Calculated properties

PET-OMat-S+D3(BJ) (machine-learned potential) run on In4TeSeS2 (P3m1, No. 156) (remark: without LO-TO splitting) finished: highest zone-center phonon = 259 cm-1
Stillinger-Weber (force field) run on CdHgTe2 (P3m1, No. 156) (remark: without LO-TO splitting) finished: highest zone-center phonon = 198 cm-1
SevenNet-0 (machine-learned potential) run on MgTi2S2Se2 (C2/m, No. 12) (remark: without LO-TO splitting) finished: highest zone-center phonon = 308 cm-1
DFT (LDA) run on NaLiSe2 (P63/mmc, No. 194) (remark: without LO-TO splitting) finished: highest zone-center phonon = 260 cm-1
GFN1-xTB (tight binding) run on beta-silicon nitride (P63/m, No. 176), -1% uniaxial strain along [1-100] (remark: without LO-TO splitting) finished: highest zone-center phonon = 855 cm-1 [observed: unstrained Si3N4 (P63/m): highest zone-centre phonon = 1047 cm⁻¹ (Raman)]
MACE-MPA-0 (machine-learned potential) run on AgCuSn2 (Pnnm, No. 58) (remark: without LO-TO splitting) finished: highest zone-center phonon = 181 cm-1
DFT (PBEsol) run on ZrSnC2 (P-4m2, No. 115) (remark: without LO-TO splitting) finished: highest zone-center phonon = 651 cm-1
PET-OMat-S (machine-learned potential) run on Li2CuClBr2 (P3m1) (remark: without LO-TO splitting) finished: highest zone-center phonon = 345 cm-1
MACE-MPA-0 (machine-learned potential) run on Hf2SiGe (Pmmm, No. 47), on the lattice of Ti2SiGe (remark: without LO-TO splitting) finished: highest zone-center phonon = 401 cm-1
DFT (PBE) run on SrTiN2 (P-6m2, No. 187) (remark: without LO-TO splitting) finished: highest zone-center phonon = 617 cm-1
PET-OMAD-S (machine-learned potential) run on sodium peroxide (P42/mmc, No. 131) (remark: without LO-TO splitting) finished: highest zone-center phonon = 409 cm-1 [observed: NaO (P-62m): highest zone-centre phonon = 793 cm⁻¹ (powder, Raman spectroscopy)]
GFN1-xTB (tight binding) run on WMoSe4 (P-6m2, No. 187), +2% biaxial strain in the (0001) plane, other dimensions held (remark: doubtful: it relaxed to a cell whose proportions differ from the given one's by over 8%; without LO-TO splitting) finished: highest zone-center phonon = 296 cm-1
DFT (PBEsol) run on TaSe2, sheet (remark: without LO-TO splitting) finished: highest zone-center phonon = 259 cm-1
PET-OMAD-S (machine-learned potential) run on In6AlSb7 (I-4m2, No. 119) (remark: without LO-TO splitting) finished: highest zone-center phonon = 300 cm-1
DFT (PBEsol) run on C11b tungsten disilicide, -3.6% biaxial strain in the (001) plane, other dimensions held (remark: doubtful: differences from other cells or methods may come from unequal k-meshes, smearings or other settings; without LO-TO splitting) finished: highest zone-center phonon = 464 cm-1 [observed: WSi2 (I4/mmm): highest zone-centre phonon = 450 cm⁻¹ (film, Raman scattering)]
DFT (PBEsol) run on K2TaNbO6 (Amm2, No. 38), -0.75% biaxial strain in the (001) plane (remark: without LO-TO splitting) finished: highest zone-center phonon = 882 cm-1
DFT (PBEsol) run on Cd2SSe (P3m1, No. 156), +3% biaxial strain in the (11-20) plane (remark: without LO-TO splitting) finished: highest zone-center phonon = 249 cm-1
vdW-DF-C09 run on SnMoS4 (P-6m2, No. 187) (remark: without LO-TO splitting) finished: highest zone-center phonon = 421 cm-1
PET-OMat-S (machine-learned potential) run on HfTaCSi (R3m, No. 160) (remark: without LO-TO splitting) finished: highest zone-center phonon = 627 cm-1
SevenNet-0 (machine-learned potential) run on Pt3Cd3AlAs (Pmm2, No. 25) (remark: without LO-TO splitting) finished: highest zone-center phonon = 260 cm-1
PBE+D4+SOC run on CdZnTe2 (P-4m2) (remark: without LO-TO splitting) finished: highest zone-center phonon = 171 cm-1
Stillinger-Weber (force field) run on Cd4ZnTe5 (Imm2, No. 44) (remark: without LO-TO splitting) finished: highest zone-center phonon = 257 cm-1
optB88-vdW run on LiMgAuSn (F-43m, No. 216) (remark: without LO-TO splitting) finished: highest zone-center phonon = 328 cm-1
DFT (PBEsol) run on Cs2CuYBr6 (Fm-3m, No. 225) (remark: without LO-TO splitting) finished: highest zone-center phonon = 190 cm-1